First-principles data

| Formula | Symmetry | System | Theory | Result | expt. |
|---|---|---|---|---|---|
| Zn2Ga2O5 | R3m, #160 | (10-10) in-plane biaxial strain of +3% | DFT (r2SCAN) | wavenumber of the lowest-lying optical phonon at the Brillouin zone centre (negative if imaginary) 59.82 1/cm | - |
| Sn3PbSi2 | Imm2 | - | hybrid DFT (HSE06) | wavenumber of the lowest-lying optical phonon at the Brillouin zone centre (negative if imaginary) 37.12 1/cm | - |
| RbLiPdF6 | P312, #149 | - | SevenNet-0 (machine-learned potential) | wavenumber of the lowest-lying optical phonon at the Brillouin zone centre (negative if imaginary) 62.83 1/cm | - |
| LaHCl2 | R3m, #160 | - | PBEsol+D3 | wavenumber of the lowest-lying optical phonon at the Brillouin zone centre (negative if imaginary) 158.9 1/cm | - |
| GeS2 | Fdd2, #43 | +4.5% [001]/[010] shear strain | DFT (r2SCAN) | wavenumber of the lowest-lying optical phonon at the Brillouin zone centre (negative if imaginary) 34.77 1/cm; mean clamped-ion dielectric constant 4.273; polarization-averaged long-wavelength refractive index 2.067 | unstrained GeS2 (orthorhombic, Fdd2): refractive index = 2.25 (single crystal, least principal value, yellow light) |
| Ga2Al2BP5 | R3m, #160 | - | DFT (PBEsol) | wavenumber of the lowest-lying optical phonon at the Brillouin zone centre (negative if imaginary) 57.60 1/cm | - |
| Rb2MnI5Br | I4mm, #107 | - | SevenNet-l3i5 (machine-learned potential) | wavenumber of the lowest-lying optical phonon at the Brillouin zone centre (negative if imaginary) 13.99 1/cm | - |
| InAl3AsSb3 | Cm, #8 | at 1 GPa | DFT (PBEsol) | wavenumber of the lowest-lying optical phonon at the Brillouin zone centre (negative if imaginary) 33.74 1/cm | - |
| GaB2P3 | P3m1 | +0.8% biaxial strain in the (0001) plane | DFT (PBEsol) | wavenumber of the lowest-lying optical phonon at the Brillouin zone centre (negative if imaginary) 103.5 1/cm | - |
| HfIn2Sn | I-4m2, #119 | - | PET-OMat-S (machine-learned potential) | wavenumber of the lowest-lying optical phonon at the Brillouin zone centre (negative if imaginary) 65.44 1/cm | - |
| Ti2NbZn3 | P4/mmm, #123 | - | SevenNet-0 (machine-learned potential) | wavenumber of the lowest-lying optical phonon at the Brillouin zone centre (negative if imaginary) 87.64 1/cm | - |
| CsCl-type PdIn | - | +2.25% uniaxial strain parallel to [111] | DFT (r2SCAN) | wavenumber of the lowest-lying optical phonon at the Brillouin zone centre (negative if imaginary) 120.2 1/cm | - |
| InGaAl2N4 | I-4 | +3% biaxial strain in the (001) plane, other dimensions held | DFT (PBEsol) | wavenumber of the lowest-lying optical phonon at the Brillouin zone centre (negative if imaginary) 174.3 1/cm | - |
| WRuIrRh | Pmmm | - | hybrid DFT (HSE06) | wavenumber of the lowest-lying optical phonon at the Brillouin zone centre (negative if imaginary) 71.74 1/cm | - |
| ScAgSSe | Cm | -3% biaxial strain in the (010) plane | DFT (PBEsol) | wavenumber of the lowest-lying optical phonon at the Brillouin zone centre (negative if imaginary) 60.92 1/cm | - |
| Cu2ZnSnS4 | P-42c | - | DFT (PBEsol) | wavenumber of the lowest-lying optical phonon at the Brillouin zone centre (negative if imaginary) 64.96 1/cm; mean κ_lat (T = 300 K) 12.09 W/m-K; lattice thermal conductivity perpendicular to the c axis at room temperature 12.16 W/m-K; κ_ph ∥ c at room temperature 11.96 W/m-K; mean phonon thermal conductivity κ_ph at room temperature, excluding phonon-isotope scattering 12.32 W/m-K | Cu2ZnSnS4 (I-4): thermal conductivity = 4.72 W/(m K) (300 K), thermal conductivity = 5.1 W/(m K) (single crystal, 295 K, 3-omega method) |